Task: estimate the PBEsol result for BaPdGa6 (No. 123) (remark: doubtful).
Answer: electronic density of states near the Fermi level (within about 0.2 eV) 0.336 states/eV per atom

Task: estimate the r2SCAN result for Sr2ZrPdO6 (Fm-3m).
Answer: ΔH_f -2.7 eV/atom

Task: estimate the GAM result for Ti3MoRu2 (No. 123).
Answer: lowest optical-branch frequency at the BZ center (negative for an imaginary mode) 123.6 1/cm

Task: estimate the PBEsol result for TaW3Mo4Ru4Pt4 (No. 71).
Answer: average volume per atom 15 Å³/atom

Task: estimate the WC result for rock-salt CdSe (+1.5% uniaxial strain along [001]).
Answer: electronic density of states near the Fermi level (within about 0.2 eV) 0.322 states/eV per atom and average Fermi velocity 4.056 10⁵ m/s

Q: What does PBEsol give for InGaN2 (No. 164) (on the lattice of InAlN2)?
A: The electron effective mass is 0.10 m_0.

Q: What does HSE06+D3 give for SO2 (Aea2) (at 6 GPa)?
A: The average volume per atom is 14 Å³/atom.
In the lab, SO2 (Aea2) at ambient pressure shows a volume of 18.45 Å³/atom (143 K, diffraction).

Task: estimate the HSE06 result for CsK2MnO4 (I-42m).
Answer: theoretical bandgap energy 3.8 eV

Task: estimate the r2SCAN+D4 result for C10H2I2O2S2 (P21/c).
Answer: electron effective mass 2.75 m_0

Task: estimate the MACE-MPA-0 (machine-learned potential) result for Ba2BiNbO6 (No. 12) (remark: without LO-TO splitting).
Answer: maximum zone-center phonon frequency (no LO-TO splitting) 704 1/cm

Task: estimate the HSE06 result for LaAlB2O6 (No. 148) (remark: doubtful: it includes the strain energy of another functional's geometry).
Answer: ΔH_f -3.1 eV/atom

Task: estimate the PBEsol result for NaTiHfTe4 (Cm).
Answer: electronic density of states near the Fermi level (within about 0.2 eV) 0.626 states/eV per atom